With HSE06, we obtain for Sc2TiZnN (P4/mmm, No. 123) a density of states within about 0.4 eV of the Fermi energy of 0.343 states/eV per atom. With PBEsol+DMFT, we obtain for Hf substituting for Ti (next to 7 Al and 7 Ti) in Ti3Al2 (R-3m) (1 in 21) a largest persistent d-electron local moment in the paramagnet of 0.349 μ_B and a maximum instantaneous local moment of a d shell of 1.685 μ_B. With rVV10, we obtain for a 2D sheet of HfZrS3Se (C2/m, No. 12) (layer count 3) a conduction band minimum below the vacuum level of 5.41 eV. With r²SCAN, we obtain for weberite-type Ag2Te2O7 a V/N of 12.8 Å³ per atom. With AM05, we obtain for a zirconium substitutional on scandium (Zr_Sc) (12-fold site) in Sc5Pd2Au (I4/mcm, No. 140) (1 of 20 replaced) (remark: doubtful: it includes the strain energy of another functional's geometry) a substitutional energy of 0.45 eV. Calculations on a 2D sheet of SnGeBi4Te8 (P2/m, No. 10) (thickness 1 layer) with rVV10 yield a directionally averaged hole effective mass (harmonic mean) of 0.438 mₑ. With PET-OMat-S (machine-learned potential), we obtain for Sc4PAsSb2 (Imma, No. 74) a formation energy per atom of -1.14 eV atom⁻¹. Calculations on neutral hydrogen at an interstitial site (H_i) in Hf6TiN7 (R-3, No. 148) (28-atom simulation cell, with respect to the elemental phases) with r²SCAN+SOC (remark: doubtful: it includes the strain energy of another functional's geometry) yield a formation enthalpy of 1.53 eV. Calculations on a neutral indium vacancy (V_In) (site 1 of 3) in In3Ga3As2Sb4 (P3m1, No. 156) (36-atom simulation cell, with respect to the elemental phases) with MACE-MPA-0 (machine-learned potential) yield a formation enthalpy of 1.12 eV. Calculations on an arsenic substitutional on phosphorus (As_P) in YPt3P (Pm, No. 6) (1 of 6 replaced) with r²SCAN+rVV10+SOC (remark: doubtful: it includes the strain energy of another functional's geometry) yield a substitutional energy of 1.00 eV. With HISS+SOC, we obtain for the (11-20) surface plane of Ba2AuP (R3m, No. 160) (11.4 Å thick film) an ionization potential (IP) of 3.10 eV. Calculations on the (100) surface plane of zirconium(IV) sulfide (P21/m, No. 11) (19.2 Å thick film) with HSE06 yield an ionization potential (IP) of 6.60 eV. In experiments on ZrS2 (P-3m1), the ionisation energy is 6.9 eV (single crystal, (001) face, photoemission threshold). Calculations on the (100) surface of InGa4As5 (I-4m2) (6.1 Å film) with HISS+SOC yield a computed Eg (direct) of 1.536 eV. In the lab, Ga0.8In0.2As (alloy, F-43m) shows a band gap of 1.13 eV (film, 300 K, direct; epitaxial single crystal on (100) GaAs, n = 1e17-1e18 cm-3, electroreflectance). Calculations on the (010) surface plane of Y2Rh2Zn (C2/c, No. 15) (10.6 Å thick film) with HSEsol yield a density of states within about 0.2 eV of the Fermi energy of 0.452 states/eV per atom. Calculations on the (11-20) surface plane of SrPdNiZn (R3m, No. 160) (4.3 Å thick film) with MACE-MPA-0 (machine-learned potential) yield a surface energy of 0.91 J/m^2. Calculations on MgNbRuNi (F-43m, No. 216) with r²SCAN yield a density of states within about 0.4 eV of the Fermi energy of 0.714 states/eV per atom. With TM, we obtain for cubic hafnium(IV) nitride a computed widest gap in the density of states around EF of 1.147 eV and a computed electronic gap between occupied and empty levels of 1.147 eV. In experiments on Hf3N4 (I-43d), the band gap is 1.8 eV (cubic (c-Hf3N4)). With r²SCAN, we obtain for SnGe7C2 (I-4m2, No. 119) a B0 of 86 GPa. With B3LYP, we obtain for a bromine substitutional on oxygen (Br_O) (site 2 of 4) in mcbirneyite (copper(II) orthovanadate) (1 of 16 replaced) a computed electronic gap between occupied and empty levels of 0.695 eV, a net magnetic moment of the simulation cell (spin only) of 5 μ_B and a maximum site-projected spin moment of 0.723 μ_B. Calculations on the (11-20) surface of AlBN2 (R3m) (8.5 Å film) with PBEsol yield a surface energy of 1.35 J/m^2. With r²SCAN, we obtain for Cu6MnWSe8 (P-4m2, No. 115) an a of 7.895 angstrom and a lattice parameter c of 5.596 angstrom. With HSE06, we obtain for a neutral C interstitial in Ta6NbMo (Cmmm) (32-atom cell) a density of states within about 0.4 eV of the Fermi energy of 0.870 states/eV per atom. Calculations on Mg2Pb2SnS5 (R-3m, No. 166) with TASK yield a computed Eg (direct) of 1.425 eV. Calculations on the (100) surface plane of Sr3Mg2Zn7 (C2/m, No. 12) (14.0 Å thick film) with HSEsol yield a density of states within about 0.2 eV of the Fermi energy of 0.496 states/eV per atom.